The (100) face of CoAgAl in I4mm, No. 107 (8.7 Å thick) was studied in EV93, where its magnetic moment per atom equals 0.3 μB/atom.

Within DFT (LDA), a two-dimensional crystal of InClBr₂ in C2, No. 5 (3-layer slab) is found to have a computed band-gap energy of 2.7 eV.

The (001) surface of TiPdP in Pnma (10.9 Å film) was studied in HSE12s, where its computed band-gap energy equals 0.0 eV.

The (10-10) surface of Zr3CuAl3Si2 in P-62m (5.8 Å film) was studied in TASK, where its density of states within about 0.2 eV of the Fermi energy equals 0.578 states/eV per atom.

Within hybrid DFT (HSE06), cubic perovskite strontium ferrate(IV) (remark: doubtful) is found to have a density of states within about 0.4 eV of the Fermi energy of 0.073 states/eV per atom and a degree of spin polarisation around EF of 99.33 %.

Within DFT (r2SCAN), a neutral vacancy on the Ga sublattice in Sc₃ZnGa₂ in P4/mmm, No. 123 (24-atom supercell, referenced to the pure elements) is found to have an E_f of 1.6 eV.

RbInS₂ in R3̄m, No. 166 was studied in DFT (r2SCAN) (remark: doubtful), where its hole effective mass (harmonic mean over directions) equals 0.716 m0.

Within hybrid DFT (HSE06), the (112̄0) face of Mg₂CdHgSe₄ in P3m1, No. 156 (6.4 Å thick) is found to have an electron affinity of 3.7 eV.

An As-for-P substitution in CaRuFeP₂ in I4̄m2, No. 119 (1-in-10 replacement) was studied in DFT (r2SCAN), where its density of states within about 0.4 eV of the Fermi energy equals 0.392 states/eV per atom.

A C-for-N substitution in V₃AsN in Cmcm, No. 63 (1-in-6 replacement) was studied in DFT (r2SCAN), where its density of states within about 0.4 eV of the Fermi energy equals 0.799 states/eV per atom.

The (110) face of ReGaSi in P4/nmm, No. 129 (4.5 Å thick) was studied in DFT (r2SCAN), where its electron work function equals 4.4 eV.

Ta₅W₄Pt in P4/mmm, No. 123 was studied in MACE-MPA-0 (machine-learned potential), where its E_f equals -0.2 eV/atom.

A Cu-for-Ni substitution in ScNi₆Si₆ in P3̄1m, No. 162 (1-in-18 replacement) was studied in DFT-PBEsol, where its ΔE_sub equals 0.9 eV.

WCo₂Ni in I4̄m2, No. 119 was studied in HSE12s, where its density of states within about 0.2 eV of the Fermi energy equals 0.333 states/eV per atom, its degree of spin polarisation around EF equals 7.05 % and its largest single-site spin moment (m_max) equals 2.330 μB.

The (110) face of YScAuAg in F4̄3m, No. 216 (7.4 Å thick) was studied in DFT-PBEsol, where its density of states within about 0.2 eV of the Fermi energy equals 0.993 states/eV per atom.

Within BLYP, Br substituting for Te (4-fold site) in K2Te5 in C2/m (1 in 20) is found to have a computed E_LUMO − E_HOMO of 0.000 eV.

Within hybrid DFT (HSE06), the (100) face of Ba₃Al₄ in Immm, No. 71 (11.4 Å thick) is found to have an electron work function of 2.7 eV.

A Fe-for-Pt substitution in PtAu₂ in I4/mmm, No. 139 (1-in-9 replacement) was studied in BLYP (remark: doubtful), where its density of states within about 0.4 eV of the Fermi energy equals 0.515 states/eV per atom and its net μ_spin per cell equals 3.631 μB.

A Sn-for-Al substitution (8-fold site) in Sc₃Co₂Al₄ in P6̄, No. 174 (1-in-12 replacement) was studied in DFT (r2SCAN) (remark: doubtful: the cells may be in different spin or electronic states, so their differences needn't come from the stated change), where its average distance from the dopant site to its 2 nearest neighbors equals 2.652 Å.

A Ta-for-Al substitution in chalcopyrite copper aluminum telluride (1-in-8 replacement) was studied in r2SCAN+rVV10, where its ΔE_sub equals 2.5 eV.

A Pb-for-Si substitution in Hf₂ZnSi in P1̄, No. 2 (1-in-8 replacement) was studied in DFT (r2SCAN), where its lattice constant a equals 3.750 Å, its lattice parameter b equals 5.361 Å, its lattice constant c equals 7.640 Å, its average distance from the dopant site to its 9 nearest neighbors equals 2.868 Å and its change in cell volume per atom equals 2.285 %.

Within GAM, a Ta-for-Mg substitution in pyrite-type magnesium peroxide (1-in-8 replacement) (remark: doubtful: the cell isn't fully relaxed) is found to have a computed largest eigenvalue gap in the neighborhood of the Fermi level of 2.007 eV and a computed E_LUMO − E_HOMO of 0.631 eV. In experiments on MgO2 (Pa-3), the optical gap is 4.41 eV (nanostructure, UV-Vis absorption).

Within r2SCAN+D3(BJ)-ATM+SOC, the (110) surface of K3BAs2 in C2/c (12.6 Å film) is found to have an electron affinity of 1.4 eV.

Within DFT-PBEsol, PtCu₅Ni in P1, No. 1 is found to have an E_f of -0.1 eV/atom.

Within PBEsol+DMFT, Ag2MoTe4 in P-42m is found to have a computed band-gap energy of 0.0 eV.

Within DFT (r2SCAN), FeTa₂S₆ in C2/m, No. 12 is found to have a density of states within about 0.4 eV of the Fermi energy of 0.185 states/eV per atom, a degree of spin polarisation around EF of -22.26 % and a largest single-site spin moment (m_max) of 2.456 μB.

Within DFT (LDA), the (110) surface of Cs2RbFeF6 in Fm-3m (9.7 Å film) is found to have an electron affinity of 4.1 eV.

Within MEAM (force field), Ni₆MnFe₅ in Cm, No. 8 is found to have a GH of 63.64 GPa, a Hill-averaged Young's modulus of 170.2 GPa, a highest Γ-point phonon frequency of the simulation cell of 280.3 cm-1, a ΔH_mix relative to NiFe (P2/m) and NiMn (P2/m) of 0.835 meV per atom, a Poisson's ratio νH in the Hill approximation of 0.337 and an isotropic aggregate VP of 5.610 km/s.

Within DFT-PBEsol, Te substituting for Se (site 1 of 2) in AuBiOSe in P21 (1 in 8) is found to have a ΔE_sub of 0.4 eV.

Within DFT-PBEsol, the (010) face of zinc diphosphide in Pna2₁, No. 33 (10.2 Å thick) is found to have an E_surf of 1.2 J/m².

Within hybrid DFT (HSE06), Bi3GaS3Te2Se in Pm is found to have a computed band-gap energy of 1.3 eV.

A neutral vacancy on the Ga sublattice (site 1 of 2) in MgGa₃ in I4/mmm, No. 139 (36-site supercell) was studied in DFT (LDA), where its density of states within about 0.4 eV of the Fermi energy equals 0.378 states/eV per atom.